First-principles data

| compound | symmetry | system | theory | remark | V/N [Å³ per atom] | expt. |
|---|---|---|---|---|---|---|
| tetragonal Co$_8$Pd | I4/mmm | +3% (001) biaxial strain | HSE06 hybrid DFT | doubtful: it relaxed to a cell whose proportions differ from the given one's by over 8% | 11.7 | - |
| Cd2HgZnTe3S | Pmm2 | - | r²SCAN+D3(BJ)+SOC | - | 30.1 | - |
| ScNi2Si2 | I4/mmm | - | vdW-DF2 | - | 14.8 | - |
| B11 AuTi | P4/nmm | - | DFT-LDA | - | 16.1 | AuTi (Pm-3m): volume 17.23 Å³/atom (diffraction) |
| tetragonal CuCaO$_2$ | P4/mmm | -1% axial strain in the [100] direction | rev-vdW-DF2 | - | 11.9 | - |
| cubic InB$_3$N$_4$ | P-43m | - | GFN1-xTB (tight binding) | - | 8.2 | - |
| tetragonal ZnAgCaSi$_2$ | I-4m2 | - | DFT (PBEsol) | - | 17.9 | - |
| tetragonal Zn$_2$PtY$_3$ | P4/mmm | - | r2SCAN meta-GGA | - | 22.1 | - |
| trigonal MnBaCs$_2$Br$_6$ | P-3m1 | - | r2SCAN meta-GGA | - | 41.8 | - |
| rutile molybdenum dioxide | - | - | r2SCAN meta-GGA | - | 11.4 | volume 11.02 Å³/atom (diffraction) |
| MgZnS2 | R3m | -1.5% biaxial strain in the (0001) plane | PET-OMat-S (machine-learned potential) | - | 21.2 | - |
| monoclinic Ga$_3$BN$_2$P$_2$ | Pm | - | N12 | - | 13.3 | - |
| Au3Bi2KRb2 | R-3m, No. 166 | at 3 GPa | HSE06 hybrid DFT | - | 30.4 | - |
| orthorhombic BiInO$_4$ | Cmmm | +1.5% (001) biaxial strain | SevenNet-l3i5 (machine-learned potential) | - | 14.2 | - |
| tetragonal CuRuHfSi$_2$ | I-4m2 | +0.75% (001) biaxial strain | MACE-MPA-0 (machine-learned potential) | - | 14.9 | - |
| trigonal Zn$_3$MgSe$_2$Te$_2$ | P3m1 | under 6 GPa pressure | MS2 | - | 24.0 | - |
| trigonal Ca$_2$SrP$_2$ | P-3m1 | - | DFT (PBEsol) | - | 27.7 | - |
| ZrSn2S6 | R-3 | - | MACE-MPA-0+D3(BJ) (machine-learned potential) | - | 22.3 | - |
| Mn2GaB6 | R-3m | - | HSE06 hybrid DFT | - | 9.1 | - |
| tetragonal In$_3$Hg$_2$Na$_3$Te$_8$ | P-4 | - | rev-vdW-DF2 | - | 38.7 | - |
| trigonal GaIn$_5$P$_6$ | P3m1 | - | PET-MAD-S 1.6 (machine-learned potential) | - | 24.8 | - |
| NbRuIrCu | Pmmm | - | mBEEF | - | 13.8 | - |
| HfTi4S10 | C2/m | -0.8% biaxial strain in the (001) plane | rVV10 | - | 20.1 | - |
| orthorhombic CdAg$_2$SiSe$_4$ | Pmn2$_1$ | - | HSE06 hybrid DFT | - | 25.9 | - |
| tetragonal SnInAu$_2$Ba | I-4m2 | - | r²SCAN+SOC | - | 26.1 | - |
| orthorhombic AlAgSr$_2$ | Amm2 | - | DFT-LDA | - | 30.2 | - |
| Ti2CuGe | P4/mmm | - | HSE12s | - | 14.8 | - |
| Ga2AlInAs3Sb | Cm | +2% biaxial strain in the (100) plane | r2SCAN meta-GGA | - | 26.4 | - |
| orthorhombic RuWNbC$_3$ | Amm2 | - | LAK | - | 10.7 | - |
| cubic GaAuYHg | F-43m | - | DFT (PBEsol) | - | 20.0 | - |
| rock-salt InSe | Fm-3m | - | PET-OMAD-S (machine-learned potential) | - | 24.5 | - |
| orthorhombic PbGe | Imm2 | - | DFT (PBEsol) | - | 31.4 | - |